Be12Fe (I4/mmm): calculated and measured properties

Lattice constant a. Calculations give 7.169 Å with DFT (PBE), 7.109 Å with DFT (PBEsol) and 7.131 Å with DFT (r2SCAN). Experiment gives 7.25 Å (diffraction).

Density. Calculations give 2.584 g/cm³ with DFT (PBE), 2.58 g/cm³ with DFT (r2SCAN) and 2.65 g/cm³ with DFT (PBEsol). Measurements give 2.446 g/cm³ (X-ray density).

Lattice constant c. Calculations give 4.061 Å with DFT (PBEsol), 4.069 Å with DFT (r2SCAN) and 4.101 Å with DFT (PBE). Measurements give 4.232 Å (ThMn12 type).